{"compound": "C6H6N2O2Te", "space_group": "P-1", "system": "under 0.5 GPa", "method": "PET-OMat-S+D3(BJ) (machine-learned potential)", "remark": "without LO-TO splitting", "highest phonon wavenumber at q = 0 (without LO–TO splitting) [1/cm]": 3307}
{"compound": "SrCaAsN", "space_group": "Cmcm", "method": "SevenNet-l3i5 (machine-learned potential)", "average volume per atom [A^3/atom]": 22.2}
{"compound": "Sc2Ni6B", "space_group": "Fm-3m", "method": "PET-OMat-S (machine-learned potential)", "remark": "without LO-TO splitting", "highest phonon wavenumber at q = 0 (without LO–TO splitting) [1/cm]": 594}
{"compound": "Ga2B3N5", "space_group": "Cm", "system": "+0.75% (010) biaxial strain", "method": "GW (G₀W₀@r2SCAN)", "calculated VBM–CBM gap [eV]": 4.16}
{"compound": "BaHfSn2O6", "space_group": "P4mm", "method": "MACE-MPA-0 (machine-learned potential)", "lowest zone-centre optic mode frequency (negative when imaginary) [1/cm]": -128.2}
{"compound": "La2Pt3ZnSn4", "space_group": "P-4m2", "system": "+3% biaxial strain in the (001) plane", "method": "DFT (r2SCAN)", "out-of-plane strain ε_⊥ for the (001) orientation [%]": -3.737}
{"compound": "AgCu2MnSe4", "space_group": "Aem2", "method": "DFT (PBEsol)", "average volume per atom [A^3/atom]": 21.1}
{"compound": "TaNb10", "space_group": "C2/m", "system": "+0.5% (001) biaxial strain", "method": "DFT (PBEsol)", "DOS near E_F (about ±0.4 eV) [states/eV per atom]": 1.385, "strain energy per atom [meV atom⁻¹]": 0.378, "mean biaxial stress (tension positive) [GPa]": 0.973}
{"compound": "Cu3Au-type HfPt3", "method": "rSCAN", "average volume per atom [A^3/atom]": 16.1, "experiment": "HfPt3 (P63/mmc): volume 15.83 Å³/atom (diffraction)"}
{"compound": "joséite-B (Bi4Te2S)", "method": "vdW-DF3-opt2", "formation energy [eV per atom]": -0.23}
{"compound": "Cr3Fe2Ni2", "space_group": "Imm2", "system": "under 15 GPa", "method": "DFT (r2SCAN)", "remark": "doubtful", "net spin moment [μ_B/atom]": 0.56}
{"compound": "ZrSiO4", "space_group": "R-3m", "method": "DFT (PBEsol)", "average volume per atom [A^3/atom]": 9.4, "experiment": "ZrSiO4 (I41/amd): volume 10.97 Å³/atom (diffraction)"}
{"compound": "ordered TiSi0.5Ge0.5", "space_group": "Pmmm", "system": "strained +3% in shear between [001] and [100]", "method": "LAK", "calculated VBM–CBM gap [eV]": 0.00}
{"compound": "C17H15NO4", "space_group": "P1", "system": "+2% (001) biaxial strain", "method": "HSE06+D3(BJ)", "calculated VBM–CBM gap [eV]": 3.37}
{"compound": "CaAl2P2", "space_group": "P63/mmc", "method": "DFT (r2SCAN)", "average volume per atom [A^3/atom]": 21.3}
{"compound": "FeIrNi6", "space_group": "P4/mmm", "method": "DFT (PBEsol)", "lowest zone-centre optic mode frequency (negative when imaginary) [1/cm]": 127.3}
{"compound": "BaCa2GaO4F", "space_group": "I4/mcm", "system": "(001) biaxial strain, ε_∥ = -3%, ε_⊥ = 0", "method": "DFT (r2SCAN)", "calculated VBM–CBM gap [eV]": 5.30}
{"compound": "Ba3Ti2O3S4", "space_group": "P63", "method": "DFT (PBEsol)", "average volume per atom [A^3/atom]": 22.0}
{"compound": "Hf4Fe3Co", "space_group": "Pmmm", "method": "mBEEF", "DOS near E_F (about ±0.2 eV) [states/eV per atom]": 0.414, "spin polarization near the Fermi level [%]": 48.35, "largest local magnetic moment (spin contribution) [μ_B]": 1.327}
{"compound": "Co2PdPt2", "space_group": "C2/m", "method": "DFT (PBEsol)", "mean distance between the platinum site and the 12 closest atoms [angstrom]": 2.680}
{"compound": "AgPAsN", "space_group": "I212121", "method": "DFT (r2SCAN)", "average volume per atom [A^3/atom]": 16.7}
{"compound": "Rb2AgBiF6", "space_group": "Fm-3m", "method": "DFT (r2SCAN)", "E_onset (α = 10 μm⁻¹) [eV]": 3.588, "reflectivity at 589 nm [%]": 6.792, "589 nm refractive index": 1.705, "extinction coefficient at 589 nm": 0.000, "193 nm refractive index": 1.631, "extinction coefficient at 193 nm": 0.119}
{"compound": "Hf2Pt2S3Se5", "space_group": "P3m1", "system": "-1% uniaxial strain parallel to [1-100]", "method": "HSE06+D3", "calculated E_g (direct) [eV]": 1.657, "strain energy per atom [meV atom⁻¹]": 1.016, "uniaxial normal stress (compression negative) [GPa]": -1.381}
{"compound": "Ga4Al3As7", "space_group": "P1", "method": "GFN1-xTB (tight binding)", "polycrystalline shear wave velocity [km/s]": 2.516, "θ_D from the mean sound velocity [K]": 294.1}